Calculated properties

Formula  Symmetry  Case  Method  Remark  Result  lab value
yttrium scandium telluride YScTe6  Amm2  -  r²SCAN+rVV10  -  formation energy -0.94 eV per atom  -
cubic CaF2  -  -  PBE0  -  formation energy -4.10 eV per atom  formation enthalpy -1219.6 kJ/mol (fluorite, 298 K)
intermetallic MoTc2Ga  Fm-3m  -  PBEsol  -  formation energy -0.09 eV per atom  -
NaCaPbInSe4  Imma  -  r2SCAN  -  magnetization M 0.00 μ_B/atom  -
Ce2Dy6Lu4Pt3Al2Sn7O42  P-3m1  -  HSE06  4f levels left out  calculated Eg (direct) 1.99 eV  -
Be5CO5  Cm  -  r2SCAN  -  rigidity modulus 154 GPa; Young's modulus E 364 GPa  -
Mg2TeS  Pna21  -  r²SCAN+rVV10  -  hydrostatic piezoelectric strain constant 0.8 pC/N; minimum principal strain per unit electric field along the polar axis -5.6 pC/N; maximum shear-mode piezoelectric charge coefficient 15.5 pC/N; highest piezoelectric coupling k² for thickness-shear vibration 6.7 %  -
cadmium vanadium oxide CdVO3  P-1  -  r²SCAN+U  -  maximum local magnetic moment 0.79 μ_B; saturation magnetization 0.20 T; energy advantage of parallel spin alignment over the best alternative arrangement 2 meV per magnetic atom  CdVO3 (Pnma): net moment 0.2 μB/atom (roughly, at 2 K, by SQUID magnetometry, on a polycrystal)
elpasolite K2NaFeF6  -  -  r2SCAN  -  volume 14.2 A^3/atom  -
tungsten oxide WO3  R3m  -  r2SCAN  -  bulk modulus B0 165 GPa  WO3 (P21/c): bulk modulus 27 GPa
calcite-type FeBO3  -  -  HSE06, on the structure from r²SCAN+U  -  optical dielectric constant 4.42  -
sodium tungsten oxide Na3W2O7  Cmc2_1  (100) slab  r²SCAN+rVV10  -  E_vac − EF 2.19 eV  -
calcium magnesium aluminum carbide CaMgAl4C4  P-3m1  -  DD-RSH-CAM  -  calculated band gap 1.79 eV  -
Sc2AlZr2N5  C2/m  -  r2SCAN  -  formation energy -1.85 eV per atom  -
gadolinium titanium oxide Gd2Ti2O7  Fd-3m  element: Gd  harmonic phonons (r²SCAN+U, with PBEsol's Born charges)  -  lowest ω_opt(Γ) (r2SCAN+U, < 0 if imaginary) 28 cm⁻¹; max. phonon frequency at q = 0 (r2SCAN+U, without NAC) 767 cm⁻¹; r2SCAN+U frequency of the lowest cell-doubling zone-boundary phonon (imaginary modes listed as negative) 29 cm⁻¹; frequency of the most unstable phonon mode from r²SCAN+U (negative, or 0 if all modes are stable) 0 cm⁻¹; highest r2SCAN+U phonon frequency 794 cm⁻¹; mean phonon wavenumber at the r²SCAN+U level 336 cm⁻¹  -
Li2SiAs2  Fdd2  -  r2SCAN  -  rigidity modulus 27 GPa; Young's modulus E 67 GPa  -
LuYInSbO7  Imma  -  r2SCAN  -  formation energy -2.74 eV per atom  -
Cu5HgSn2Te4Se4  P-42m  -  r2SCAN  -  volume 26.1 A^3/atom  -
magnesium silver antimonide Mg9Ag6Sb8  F-43m  -  r²SCAN with the gap of HSE06, with independent particles  -  thin-film extinction coefficient (k) at λ = 365 nm 3.02; film n at 365 nm 4.16  -
copper cobalt oxide CuCo4O5  P-1  -  r²SCAN+U+rVV10  -  volume 9.6 A^3/atom  -
NiBe2  Fd-3m  -  PBEsol  -  formation energy -0.32 eV per atom  -
thallium titanium oxide Tl2TiO3  Pnma  -  r²SCAN+rVV10  -  magnetization M 0.00 μ_B/atom  -
vaterite-type ErBO3  C2/c  -  r2SCAN  -  Fröhlich αh 6.36; mean longitudinal optical phonon energy ħω_LO 71 meV; optical dielectric constant entering the Fröhlich polaron model 3.33; zero-frequency permittivity ε(0) used in polaron modelling 11.6  -
calcium silver oxide Ca4AgO5  I4/m  -  r2SCAN  -  volume 13.5 A^3/atom  -
intermetallic Pd2AgHg  I4/mmm  -  PBEsol  -  bulk modulus B0 153 GPa  -
intermetallic Y3Pd7Au2  P2/m  -  r²SCAN+rVV10  -  volume 17.3 A^3/atom  -
beryllium vanadium oxide Be3V2O8  R3  -  r2SCAN  -  rigidity modulus 52 GPa; Young's modulus E 131 GPa  -
Ba3Fe4O12  Im-3m  -  r2SCAN  -  volume 12.2 A^3/atom  -
manganese nickel aluminum germanide MnNi4Al2Ge  R-3m  -  r2SCAN  -  volume 11.9 A^3/atom  -
Be2VN3  Cc  -  r2SCAN  -  calculated band gap 2.29 eV  -
Pd2GeAs  Pmn2_1  -  r2SCAN  -  magnetization M 0.00 μ_B/atom  -
Mn2Fe2PS3  Amm2  -  r2SCAN  -  maximum local magnetic moment 4.22 μ_B; saturation magnetization 0.00 T; energy advantage of parallel spin alignment over the best alternative arrangement -166 meV per magnetic atom  -